Calculated properties

1. InSbSe<sub>3</sub>, 2D sheet, on the lattice of BiSbSe3: PBE mean nearest-neighbour (NN) spacing 2.806 Å, thickness d from the bottommost to the topmost atom 6.470 Å, mean distance between the indium site and the 6 closest atoms 2.849 Å
2. CdPb3O4, sheet: rev-vdW-DF2 unit-cell edge length a 4.131 Å, mean nearest-neighbour (NN) spacing 2.303 Å, thickness d from the bottommost to the topmost atom 6.525 Å, shortest O–neighbor distance in the first coordination shell 2.197 Å, longest center-to-vertex distance in the O coordination polyhedron 2.369 Å
3. trigonal CrMo<sub>2</sub>TaN<sub>4</sub> in P3m1, at 3 GPa: LDA (remark: doubtful) theoretical band-gap energy 0.00 eV
4. Y2FeCo3B4 in C222, +3.6% uniaxial strain along [001]: revPBE average DOS within approximately ±0.2 eV of the Fermi level 0.392 states/eV per atom
5. rhombohedral RuHgP<sub>2</sub> in R3m: rev-vdW-DF2 average DOS within approximately ±0.2 eV of the Fermi level 0.787 states/eV per atom, average band velocity magnitude at E<sub>F</sub> 3.760 10⁵ m/s
6. WMoS2Se2 in P3m1, -3% biaxial strain in the (0001) plane: PET-MAD-S 1.6+D3(BJ) (machine-learned potential) strain-induced change in total energy 28.21 meV atom⁻¹, avg. in-plane stress (+ = tension) -7.974 GPa
7. GeCO4 in P4/nbm: PBE ΔE<sub>f</sub> -0.64 eV per atom
8. tetragonal NiFe<sub>2</sub>Co in P4mm: LDA average DOS within approximately ±0.2 eV of the Fermi level 1.080 states/eV per atom, average band velocity magnitude at E<sub>F</sub> 2.605 10⁵ m/s, spin polarization P close to the Fermi level -57.37 %, largest on-site spin moment 2.480 μ_B
9. orthorhombic MoHf<sub>2</sub>N<sub>3</sub> in Immm: MACE-MPA-0 (machine-learned potential) ΔE<sub>f</sub> -1.32 eV per atom
10. rock salt tin monotelluride in Fm-3m: PBEsol (remark: without LO-TO splitting) highest phonon wavenumber at q = 0 (without LO–TO splitting) 33 1/cm [expt.: zone-centre TO phonon = 3.2 meV (rock salt, 4 K)]
11. hexagonal ZrSiC<sub>2</sub> in P6<sub>3</sub>mc: PBEsol min. optical phonon freq. at Γ (imag. as negative) 40.60 1/cm
12. cubic zirconium(IV) telluride (ZrTe<sub>2</sub>) in Pa-3: r2SCAN+D3(BJ) Debye temperature from elastic constants 213.3 K
13. kesterite-type copper zinc tin selenide, +1.2% biaxial strain in the (001) plane: PET-MAD-S 1.6 (machine-learned potential) volume per atom 23.4 Å3/atom [expt.: unstrained Cu2ZnSnSe4 (I-42m): volume = 22.93 Å³/atom (diffraction)]
14. Ba2PbSnO6 in P4/mmm, +1.5% uniaxial strain along [100], other dimensions held: PBE (remark: doubtful) average DOS within approximately ±0.2 eV of the Fermi level 0.069 states/eV per atom
15. orthorhombic MoSnO<sub>5</sub> in Amm2: PBE (remark: doubtful) average DOS within approximately ±0.2 eV of the Fermi level 0.126 states/eV per atom
16. orthorhombic MoW<sub>3</sub>S<sub>8</sub> in Pmm2, -2.4% biaxial strain in the (010) plane: HSE06@PBE theoretical band-gap energy 1.39 eV [expt.: Mo0.25W0.75S2 (alloy, P63/mmc): band gap = 2.27 eV (1 layer, 300 K, scanning tunnelling spectroscopy)]